Computed values

LaAuIn2Si (#44) was studied in MACE-MPA-0 (machine-learned potential) (remark: doubtful: it relaxed to a cell whose proportions differ from the given one's by over 8%; without LO-TO splitting), where its highest zone-center phonon equals 275 cm-1.
Within DFT-PBEsol, CsRbSF6 (#156) is found to have a volume of 17 Å³/atom.
Within SCAN, MnCoNiTl (#216) is found to have a magnetic moment of 1.4 μB/atom.
GaSc2In3N6 (#156) was studied in DFT-r2SCAN (remark: without LO-TO splitting), where its highest zone-center phonon equals 641 cm-1.
Within LDA (VWN), TiRuCu2 (#123) is found to have a density of states within about 0.2 eV of the Fermi level of 0.267 states/eV per atom and a mean Fermi velocity of 3.045 10⁵ m/s.
Se (#63) was studied in HSE06+D3, where its volume equals 31 Å³/atom. Measurements on Se (P21/c) find a volume of 29.81 Å³/atom (299 K, diffraction).
Within DFT-HSE06, WRu2Li (#225) is found to have a calculated band gap of 0.0 eV.
Within DFT-HSE06, LiTiPtIn (F-43m) is found to have a calculated smallest direct gap of 1.937 eV.
TiTaSb (I4/mmm) (+1.8% shear strain between [001] and [110]) was studied in SevenNet-0 (machine-learned potential), where its lowest optical phonon at the zone centre (negative if imaginary) equals 59.43 cm⁻¹.
YTi2TaO8 (I-4m2) was studied in MACE-MPA-0 (machine-learned potential), where its shear modulus (Hill average) equals 36.43 GPa, its Young's modulus (Hill average) equals 102.7 GPa, its elastic constant C11 equals 311.7 GPa, its elastic constant C12 equals 97.05 GPa, its elastic constant C13 equals 126.4 GPa and its elastic constant C33 equals 378.4 GPa.
Within SevenNet-l3i5 (machine-learned potential), GeZr2O6 (#8) is found to have a formation energy of -2.6 eV/atom.
Within DFT-HSE06, CuGa2S3Br (#8) is found to have a calculated band gap of 2.2 eV.
Within DFT-PBEsol, CdCN2 (#122) (-0.75% (100) biaxial strain) is found to have a lowest optical phonon at the zone centre (negative if imaginary) of 28.53 cm⁻¹.
Within DFT-r2SCAN, Cu2PtNi (#47) is found to have an elastic Debye temperature of 318.6 K.
Within DFT-PBEsol, FePtCoNi5 (#123) is found to have a formation energy of -0.1 eV/atom.
CsCl-type KH (#221) was studied in DFT (LDA), where its volume equals 17 Å³/atom. When KH (Fm-3m) is measured, the volume is 23.15 Å³/atom (diffraction).
inverse Heusler Mn2NiGa (#216) was studied in PBEsol+DMFT, where its calculated band gap equals 0.0 eV.
InCu2SiS4 (I-42m) was studied in DFT-PBEsol, where its volume equals 19 Å³/atom.
Sc2AlGaN4 (#12) (+2.4% (001) biaxial strain) was studied in DFT (LDA), where its volume equals 10 Å³/atom.
Within rev-vdW-DF2, Li2SbTe (#38) is found to have a density of states within about 0.2 eV of the Fermi level of 0.276 states/eV per atom and a mean Fermi velocity of 10.32 10⁵ m/s.
B4CO4 (I-4) was studied in DFT-PBEsol, where its lowest optical phonon at the zone centre (negative if imaginary) equals 475.1 cm⁻¹, its mean electronic relative permittivity equals 3.822, its long-wavelength refractive index (mean over directions) equals 1.955 and its birefringence (extraordinary less ordinary index) equals 0.011.
CdIn2SiO6 (#148) was studied in DFT-HSE06, where its volume equals 11 Å³/atom.
Within BLYP, BaTa2Se6 (#162) is found to have a volume of 33 Å³/atom.
Be4SeO3 (#215) was studied in WC (remark: doubtful), where its hole mass (harmonic mean over directions) equals 0.749 m_e.